We ran r2SCAN on Hf6RhPb2 (space group P-62m) and found that its average volume per atom is 21.5 Å3/atom.
We ran r2SCAN on Ti2WMn3 (space group P4/mmm, tetragonal) and found that its average volume per atom is 13.2 Å3/atom.
We ran PBEsol on Pd2B (space group Pnnm, orthorhombic) and found that its average volume per atom is 12.5 Å3/atom. In the lab, it shows a volume of 12.47 Å³/atom (diffraction).
We ran r2SCAN on CoNi3Cu4 (space group P-4m2, tetragonal) and found that its average volume per atom is 11.0 Å3/atom.
We ran r2SCAN on Pb6Sn4Se4TeS5 (space group Pm, monoclinic) and found that its average volume per atom is 28.2 Å3/atom.
When Ag3CuF8 (space group R-3m) is calculated with PET-MAD-S 1.6 (machine-learned potential), the average volume per atom is 12.6 Å3/atom.
When Hf2ZrTiN4 (space group C2/m, monoclinic) (+3% biaxial strain in the (100) plane) is calculated with r2SCAN, the average volume per atom is 11.7 Å3/atom.
When BaZrN2 (space group R-3m, rhombohedral) is calculated with PBEsol, the average volume per atom is 15.5 Å3/atom.
We ran MACE-MPA-0 (machine-learned potential) on Co2Pd2Cu3 (space group Imm2, orthorhombic) (+2% uniaxial strain along [100]) and found that its average volume per atom is 12.9 Å3/atom.
We ran r2SCAN on Ba2Ca2As2O (space group I4/mmm, tetragonal) and found that its average volume per atom is 27.0 Å3/atom.
When Ta3PdNi2 (space group P4/mmm) is calculated with HSE06, the average volume per atom is 14.7 Å3/atom.
We ran r2SCAN on Ir5Pd (space group P4/mmm) and found that its average volume per atom is 14.3 Å3/atom.